Ru in No. 194
functional: r2SCAN+rVV10
cohesive energy: 6.67 eV/atom
experiment: Ru (hcp, P63/mmc): cohesive energy = 6.615 eV per atom (0 K)

Cu in No. 225
functional: PBEsol
cohesive energy: 4.08 eV/atom
experiment: cohesive energy = 3.51 eV per atom (with the zero-point energy taken out)

Fe in No. 229
functional: r2SCAN+rVV10
cohesive energy: 4.88 eV/atom
experiment: cohesive energy = 97 kcal/mol (α)

Pd in No. 225
functional: RPBE
remark: this method wrongly makes the bulk metal magnetic
cohesive energy: 3.09 eV/atom
experiment: cohesive energy = 90 kcal/mol (298 K)